With Stillinger-Weber (force field), we obtain for ordered Cd0.6Hg0.4Se (space group I-4m2, No. 119) a volume of 28 Å3/atom.

With PET-MAD-S 1.6 (machine-learned potential), we obtain for Ba2Cu3S5 (space group Cmmm, No. 65) (+2% biaxial strain in the (001) plane) a volume of 25 Å3/atom.

Calculations on In5Al2P4As3 (space group R3m) (+2.4% biaxial strain in the (0001) plane) with DFT (PBEsol) yield a volume of 26 Å3/atom.

With DFT (PBEsol), we obtain for half-Heusler MgPtSb a volume of 21 Å3/atom.

With DFT (PBEsol), we obtain for Co2HfGe2 (space group I4/mmm, No. 139) a volume of 14 Å3/atom.

With DFT (LDA), we obtain for Pt2Si (diplatinum silicide) (space group I4/mmm, No. 139) a volume of 15 Å3/atom. In experiments on it, the volume is 15.49 Å³/atom (diffraction).

With DFT (r2SCAN), we obtain for Ti4NiPd (space group Cmmm, No. 65) a volume of 15 Å3/atom.

With hybrid DFT (HSE06), we obtain for CdZn3Se2Te2 (space group R3m) (+2.25% uniaxial strain along [11-20]) a volume of 28 Å3/atom.

With SevenNet-l3i5 (machine-learned potential), we obtain for BaCdTe2 (space group I-4m2) a volume of 37 Å3/atom.

With DFT (r2SCAN), we obtain for Ge3O4 (space group Pbam) a volume of 13 Å3/atom.

With hybrid DFT (HSE06), we obtain for CsKRbIrH6 (space group F-43m, No. 216) a volume of 17 Å3/atom.

With DFT (r2SCAN), we obtain for SnGe4C (space group I-4m2, No. 119) (+0.75% biaxial strain in the (001) plane) a volume of 21 Å3/atom.